According to r2SCAN meta-GGA, Ga5P4As (I-4m2) has a density of 4.386 g/cm³, a mean distance to the nearest neighbour of 2.373 Å, a lattice constant a of 3.885 Å, a lattice constant c of 27.46 Å and a mean distance from the Ga site to its 4 nearest neighbours of 2.379 Å.

According to r2SCAN+rVV10, tetragonal CaRhCoP2 (I-4m2) has a density of states within about 0.2 eV of the Fermi level of 0.448 states/eV per atom, a spin polarisation near the Fermi level of 25.55 % and a largest spin moment on one atom of 1.081 μB.

At the vdW-DF level, monoclinic MgSbO2F (P2_1/m) (uniaxial strain ε = +2% along [001]) shows a volume of 15.2 Å³/atom.

According to DFT (PBEsol), monoclinic Ag2HgSiOTe3 (Cm) has a bulk modulus of 33 GPa.

When BaMoO4 (I41/a) is measured, the volume is 16.67 Å³/atom (298 K, diffraction). At the PET-OMAD-S (machine-learned potential) level, monoclinic BaMoO4 (P2_1/m) shows a volume of 17.1 Å³/atom.

According to DFT (PBEsol), tetragonal FePt2Sb (I4/mmm) has a volume of 15.6 Å³/atom.

According to GFN1-xTB (tight binding), trigonal TiSi3C4 (P3m1) (uniaxial strain ε = +1.6% along [1-100]) has a theoretical band gap of 0.51 eV.

At the rVV10 level, monoclinic Mg2CdI6 (C2/m) (remark: doubtful) shows a hole mass (harmonic mean over directions) of 0.967 m_e.